Simulation summary

With a hybrid's calculation of manganese's light (HSE06 ΔSCF on r²SCAN+U's structure, scaled to measurement), we obtain for SrZnO2 in Pnma (ion: Mn2+) a Mn²⁺ emission energy of 2.14 eV. With a hybrid's calculation of manganese's light (HSE06 ΔSCF on r²SCAN+U's structure, scaled to measurement), we obtain for hexagonal magnesium monosulfide in No. 194 a Mn²⁺ emission energy of 1.81 eV.